hexagonal Lu(0001) (P6_3/mmc), 10.9 Å film by DFT (PBEsol) (remark: doubtful: it includes the strain energy of another functional's geometry) => surface energy 1.3 J/m²
orthorhombic Br2CoCrS2 (Pmm2) by DFT-LDA (remark: doubtful: it includes the strain energy of another functional's geometry) => energy of formation -0.7 eV per atom
orthorhombic ordered Co2Hf0.5Zr0.5SiGe (Amm2) by DFT-LDA => volume 13 Å³ per atom
tetragonal MoNTi (I-4m2) by DFT-LDA => density of states within about 0.2 eV of the Fermi level 0.568 states/eV per atom
GeSiO4 (Pc), (010) surface, 21.4 Å film by HSE06@PBE => electron affinity 4.7 eV
Ga3PAs2 (Imm2), (100) surface, 4.0 Å film by HSE06@PBE => electron affinity 3.4 eV
alpha-AlF3 (R-3c), (10-10) surface, 7.1 Å film by HSE03 => calculated smallest direct gap 8.000 eV [measured: bulk AlF3 (R-3c): band gap 11.0 eV (approximate value)]
CaCH2O3Cl (C2/m), neutral C interstitial, 32-atom cell, from the pure elements by r2SCAN+D4 (remark: doubtful: it includes the strain energy of another functional's geometry) => defect formation energy 4.3 eV
monoclinic BCsSe3 (P2_1/c) by DFT (PBE) => lattice constant a 7.781 Å, lattice constant b 13.07 Å, lattice constant c 6.288 Å, density 4.087 g/cm³, mean distance to the nearest neighbour 2.396 Å, β of the conventional cell 104.7 ° [measured: a = 7.57, b = 12.791, c = 6.171 Å (X-ray diffraction, on the paper's own axes)]
tetragonal AgAl(001) (I4_1/amd), 12.5 Å film by RPBE => work function 4.4 eV
orthorhombic GeNi(100), 5.4 Å film by DFT-LDA (remark: doubtful: it includes the strain energy of another functional's geometry) => surface energy 2.0 J/m²
NiSi2 (Fm-3m), Bi substituting for Si, 1 in 16 by PET-MAD-S 1.6 (machine-learned potential) => substitution energy 3.5 eV
hexagonal Al2CO (P-6m2), phosphorus dopant on a carbon site (P_C), 1 in 8 by PBEsol+D3(BJ) => calculated widest gap near the Fermi level 0.714 eV, calculated gap between filled and empty levels 0.000 eV
trigonal ordered TaMoS0.5Se3.5 (P3m1), neutral tantalum vacancy (V_Ta) (next to 3 S and 3 Se), 36-atom cell, from the pure elements by rVV10 (remark: doubtful: it includes the strain energy of another functional's geometry) => defect formation energy 3.4 eV
TiGaCl6 (R3), sheet, 1 layer by rVV10 => mean distance to the nearest neighbour 2.420 Å, height between the outermost atoms 2.754 Å, lattice constant a 6.221 Å
orthorhombic ordered In0.25Ga0.25Al0.5Sb (Amm2), cadmium dopant on a gallium site (Cd_Ga), 1 in 4 by DFT (PBEsol) => substitution energy 0.5 eV